Computed values

crystal & space group & system & theory & remark & theoretical minimum direct band gap [eV] & experiment \\
\hline
brookite (titania) & - & biaxially strained by +0.8% in the (010) plane & LDA+U & - & 2.680 & unstrained TiO2 (brookite, Pbca): band gap = 3.2 eV \\
ordered SnS0.5Se0.5 & R-3m, rhombohedral & using the Ge2SSe cell parameters & DFT (PBE) & doubtful: the gap is so narrow that the bands may be crossed or inverted & 0.093 & - \\
ilmenite-type cadmium titanium oxide & - & biaxially strained by -1% in the (0001) plane & hybrid DFT (HSE06) & - & 4.771 & CdTiO3 (R-3): band gap = 3.98 eV (film, 125.07 nm, UV-Vis transmission) \\
tripotassium phosphide & P63/mmc, hexagonal & using the K3As cell parameters & HSE06@PBE & - & 0.722 & - \\
BeS4Zn3 & P3m1, trigonal & - & GW (G₀W₀@PBE) & - & 3.936 & - \\
ordered Ga0.5Al0.5N & P3m1, trigonal & - & GW (G₀W₀@PBE) & - & 3.858 & - \\
HfZrO4 & P-4m2 & at 3 GPa & vdW-DF & - & 4.223 & - \\
WO3 & P4/nmm & -1% biaxial strain in the (001) plane & HSE06@PBE & - & 2.235 & unstrained WO3 (P21/c): smallest direct gap = 3.5 eV (direct optical gap, photoelectrochemical) \\
S8SnZr3 & - & 2D sheet & hybrid DFT (HSE06) & - & 0.889 & - \\
PbCdSSe & P3m1 & +1% uniaxial strain along [11-20] & DFT (r2SCAN) & - & 1.200 & - \\
sodium metagermanate & Cmc21, orthorhombic & - & HSE06@PBE & - & 5.071 & - \\
Ge3O8Zr & C222, orthorhombic & biaxially strained by -3% in the (100) plane & HSE06@PBE & - & 4.475 & - \\
Ga2TeSe & R3m & +2.25% uniaxial strain along [1-100], other dimensions held & PBE+D3(BJ) & - & 0.303 & GaTe0.5Se0.5 (alloy, monoclinic, C2/m): band gap = 1.8 eV (nanostructure, photoluminescence) \\
O5SbTa & Pm, monoclinic & - & PBEsol0 & - & 4.003 & - \\
ordered Hf0.25Ti0.75O2 & Cmmm, orthorhombic & uniaxially strained by +2% along [100], zero transverse strain & GFN1-xTB (tight binding) & - & 1.491 & - \\
SnOS & P213 & - & rev-vdW-DF2 & doubtful: the gap is so narrow that the bands may be crossed or inverted & 0.188 & - \\
Ag3Se2Tl & C2/m, monoclinic & biaxially strained by -2.4% in the (001) plane & HSE06@PBE & - & 1.161 & - \\
GeSi2N4 & Cc & -1% uniaxial strain along [001] & HSE06@PBE & - & 5.105 & - \\
NaLaSn2O6 & I-42m & -1% biaxial strain in the (110) plane & DFT (PBEsol) & - & 2.094 & - \\
stannite AZTS & - & +5.4% [110]/[001] shear strain & DFT (PBEsol) & doubtful: the gap is so narrow that the bands may be crossed or inverted & 0.086 & - \\
Ge5Si9 & Cm, monoclinic & +2.4% [001]/[010] shear strain & GFN1-xTB (tight binding) & - & 0.642 & - \\
Ge2SiN4 & I-42d & - & DFT (PBE) & - & 2.451 & - \\
Al4PAs3 & R3m & on the lattice of Ga4PAs3 & optB88-vdW & - & 2.290 & - \\
AlGaInN3 & Cm, monoclinic & - & DFT (PBE) & - & 1.230 & - \\
Ag2AlGaTe4 & I-4, tetragonal & - & PBE0@PBE & - & 1.994 & - \\
Ga2AlAs2Sb & Cm & - & HSE06@PBE & - & 0.947 & - \\
Cd2Pb3Se5 & C2/m, monoclinic & - & HSE06@PBE & - & 1.583 & - \\
ordered GeS0.5Se0.5 & Pmn21, orthorhombic & uniaxially strained by -1.5% along [100], zero transverse strain & HSE06@PBE & - & 1.540 & unstrained GeS0.5Se0.5 (alloy, Pnma): smallest direct gap = 1.38 eV (polarised absorption and photoreflectance) \\
ordered Ge0.5Si2.5N4 & Pm, monoclinic & biaxially strained by +0.8% in the (001) plane & HSE06@PBE & - & 5.694 & - \\
GaHgInTe4 & I-4, tetragonal & - & DFT (LDA) & - & 0.459 & - \\
LiOH & P4/nmm & -2.4% uniaxial strain along [110] & GW (G₀W₀@PBE) & - & 7.475 & - \\
AlGa2In3P6 & P31m, trigonal & - & PBE+D4 & - & 1.008 & - \\